According to GFN1-xTB (tight binding), tetragonal ordered InAs₀.₈₇₅Sb₀.₁₂₅ (P-4m2, tetragonal) (+1.2% (001) biaxial strain) has a volume of 29.0 Å³/atom.
According to PET-OMat-S (machine-learned potential), tetragonal UCoSn₅ (P4/mmm, tetragonal) has a bulk modulus of 67 GPa.
At the HSE06 level, tetragonal Cd₄Ag₄Bi₃Sb (I4mm, tetragonal) shows a volume of 24.3 Å³/atom.
At the HISS level, C6H5ClN2 (P-1) shows a theoretical smallest direct gap of 4.111 eV.
At the r2SCAN level, monoclinic CdGa₄As₄Se (Cm, monoclinic) (in the unit cell of CdGa₄P₄Se) shows a mean electron mass of 0.08 m_e.
At the r²SCAN+rVV10 level, monoclinic ordered GeSe₀.₇₅Te₀.₂₅ (Pm, monoclinic) (ε_[010] = +1.6%, uniaxial) shows a volume of 24.9 Å³/atom.
According to TPSS, tetragonal K₂HgTiSe₄ (I-42m, tetragonal) has a hole mass (harmonic mean over directions) of 1.215 m_e.
According to PBEsol, Ge3SiC2 (Cm) has a density of states within about 0.2 eV of the Fermi level of 0.113 states/eV per atom.
At the BEEF-vdW level, tetragonal Pd₆AgAuZn₄ (I4/mmm, tetragonal) shows a theoretical band gap of 0.00 eV.
According to r2SCAN, rhombohedral BaCa₃Rh₆Cu₂ (R3m, rhombohedral) (in the unit cell of BaCa₃Pt₆Cu₂) has a theoretical band gap of 0.00 eV.
According to PBEsol, monoclinic Co₆PtNi (C2/m, monoclinic) (+2.4% strain along the [100] axis, no transverse cell relaxation) has a mean distance to the nearest neighbour of 2.442 Å, a shortest distance from Ni to its first shell of neighbours of 2.445 Å and a longest distance from Ni to its first shell of neighbours of 2.556 Å.
Experimentally, ZnTe (F-43m) has a Debye temperature of 230 K (calorimetric, low-temperature heat capacity). According to PBEsol, rhombohedral zinc telluride (R3m, rhombohedral) has an elastic Debye temperature of 223.4 K.